DFT results

[PET-OMat-S (machine-learned potential)] W3CrN4 in P3m1, No. 156: V/N = 11.6 Å3/atom
[SevenNet-l3i5 (machine-learned potential)] Ag3In4Sb in Pm, No. 6: V/N = 24.5 Å3/atom
[PBEsol] argutite (GeO2): V/N = 9.4 Å3/atom [expt.: volume 9.21 Å³/atom (diffraction)]
[PET-OMat-S (machine-learned potential)] AlGe2TaO6 in Fm-3m, No. 225, under an applied pressure of 4 GPa: V/N = 11.3 Å3/atom
[revPBE] AgHfS2 in R3m, No. 160: V/N = 20.1 Å3/atom
[PBE] Li4NCl in R-3m: V/N = 13.0 Å3/atom
[PBEsol] ordered Hf0.5Ti0.5N in Pmmn, No. 59, (001)-plane biaxial strain: -1.5%: V/N = 10.2 Å3/atom
[PBE] PbSnSeTe in P4/mmm, No. 123, under an applied pressure of 3 GPa: V/N = 30.3 Å3/atom
[PBEsol] CrBO3 in R-3c, No. 167: V/N = 8.5 Å3/atom [expt.: volume 8.59 Å³/atom (diffraction)]
[MACE-MPA-0+D3(BJ) (machine-learned potential)] SrPbZrHfO6 in I-4, No. 82: V/N = 14.1 Å3/atom
[PBEsol] Ni2RhAl3 in P4/mmm, No. 123: V/N = 12.2 Å3/atom
[rev-vdW-DF2] ordered WSe0.5Te1.5 in P3m1, No. 156: V/N = 24.3 Å3/atom
[MACE-MPA-0 (machine-learned potential)] LiCu3Al4O8 in C2: V/N = 11.8 Å3/atom
[MACE-MPA-0 (machine-learned potential)] InGaZnO4 in R3m, No. 160: V/N = 12.2 Å3/atom
[EAM (force field)] Ta2W2Mo in Fmm2, -0.8% uniaxial strain along [001]: V/N = 16.5 Å3/atom
[MACE-MPA-0 (machine-learned potential)] Pb2NbSnSe6 in P4/mmm, No. 123: V/N = 28.5 Å3/atom